Crystal	Space group	Case	Theory	Computed VBM–CBM gap [eV]	experiment
ZnScAlSe3Te	P1	-	HSE	2.11	-
InGa5P5Sb	P3m1	at the lattice parameters of InGa5As5Sb	GGA-PBEsol	0.00	-
ordered ZnS0.8Se0.2	R3m	-	HSE	2.66	-
Tl2SnZn2Te4	C2/m	-	mBJ	0.90	-
SnTi2O	Cmmm	-	LDA	0.00	-
ordered Mg0.75Zn0.25Se	P4/mmm	-	HSE06@PBE	1.08	-
MgCdI2	P63/mmc	-	DD-r2SCANH	2.56	-
Lu2Sc2N2O3	Cm	-	r²SCAN	2.19	-
Y2Se3	P2_1/m	-	vdW-DF3-opt1	1.29	-
AgAlSe2	P3m1	+1.5% uniaxial deformation along [1-100], cell otherwise fixed	HSE	1.84	unstrained AgAlSe2 (I-42d): band gap = 2.55 eV
NbRuPt2	P4/mmm	-	SCAN	0.00	-
CaPdN	P42/mmc	-	HSE	0.00	-